rSCAN run on rock-salt AgCl, -0.75% uniaxial strain along [110] finished: effective mass of electrons = 0.28 m_0; vs experiment: unstrained AgCl (Fm-3m): electron mass = 0.302 m_e
r²SCAN+rVV10 run on Mg2O6SiZr in No. 146, on the lattice of Mg2TiSiO6 (remark: doubtful) finished: effective mass of electrons = 2.24 m_0
vdW-DF-cx run on Ge5N8Si in No. 6 finished: effective mass of electrons = 0.30 m_0
GGA-PBE run on LaO6SrTlW in No. 216 finished: effective mass of electrons = 0.65 m_0
GLLB-SC run on HfO8Zr3 in No. 115, +0.8% uniaxial strain along [110] finished: effective mass of electrons = 1.10 m_0
RPBE run on Ga2In2SeTe3 in No. 42, +1.5% biaxial strain in the (100) plane finished: effective mass of electrons = 0.19 m_0
GGA-PBE run on rhombohedral perovskite KNbO3 finished: effective mass of electrons = 0.93 m_0
DFT-LDA run on Cs2Pt3S2Se2 in Fmm2, -1.5% uniaxial strain along [100] (remark: doubtful) finished: effective mass of electrons = 0.95 m_0
revPBE run on MgSe2Zn in No. 156 finished: effective mass of electrons = 0.14 m_0
r²SCAN run on As2CaO6 in No. 162 finished: effective mass of electrons = 0.47 m_0
revTPSS run on InGa2Al2P5 in Imm2 (remark: doubtful) finished: effective mass of electrons = 0.33 m_0
DFT-LDA run on Mg3Cd3P4 in P-42m (remark: doubtful: the gap is so narrow that the bands may be inverted) finished: effective mass of electrons = 0.06 m_0
LAK run on InScN2 in P3m1 finished: effective mass of electrons = 0.23 m_0
r²SCAN run on Br3Cu2Tl in No. 63, on the lattice of CsCu2Br3 finished: effective mass of electrons = 0.52 m_0
r²SCAN+rVV10 run on IO4PY4 in No. 12 finished: effective mass of electrons = 1.69 m_0
mBJ run on Ge2HfO8Sn in No. 82 finished: effective mass of electrons = 0.39 m_0
GGA-PBEsol run on HgMg4Te5 in No. 82 finished: effective mass of electrons = 0.16 m_0
r²SCAN run on K6ZnSe4 in P63mc, +1.5% biaxial strain in the (0001) plane, other dimensions held finished: effective mass of electrons = 0.32 m_0
DFT-LDA run on AlCdInO4 in No. 160, +1.5% biaxial strain in the (0001) plane, other dimensions held finished: effective mass of electrons = 0.21 m_0
r²SCAN run on O6SrTiY2 in No. 155 finished: effective mass of electrons = 1.17 m_0
GGA-PBEsol run on orthorhombic Ag2O4S finished: effective mass of electrons = 0.47 m_0
vdW-DF run on HfO6Pb2Ti in No. 25 (remark: doubtful) finished: effective mass of electrons = 1.24 m_0
DFT-LDA run on CaF4Ge in No. 129 finished: effective mass of electrons = 0.78 m_0
GGA-PBE run on Si6Ge5Sn in Cm (remark: doubtful: the gap is so narrow that the bands may be inverted) finished: effective mass of electrons = 0.07 m_0
DFT-LDA run on Hf2S8TiZr in No. 111, at 5 GPa finished: effective mass of electrons = 0.18 m_0
GLLB-SC run on MgSSeZn in No. 25, +2% uniaxial strain along [001] finished: effective mass of electrons = 0.22 m_0
DFT-LDA run on S4SiSn2 in No. 14, +3% uniaxial strain along [010] (remark: doubtful) finished: effective mass of electrons = 0.81 m_0
rSCAN run on 4H-Si, +1% biaxial strain in the (11-20) plane finished: effective mass of electrons = 0.31 m_0; vs experiment: unstrained Si (Fd-3m): electron mass = 0.26 mₑ (a conductivity mass)
PBEsol+D3(BJ) run on β-Si3N4 in P63/m finished: effective mass of electrons = 0.49 m_0; vs experiment: Si3N4 (amorphous): electron mass = 0.5 m_e (film, approximate value)
r²SCAN run on SeTeZn2 in No. 6, -2.25% biaxial strain in the (001) plane finished: effective mass of electrons = 0.13 m_0
r²SCAN run on I2NbSe, two-dimensional (2D) nanosheet (remark: doubtful) finished: effective mass of electrons = 0.35 m_0
GGA-PBE run on Ge2SnN4 in Pm finished: effective mass of electrons = 0.19 m_0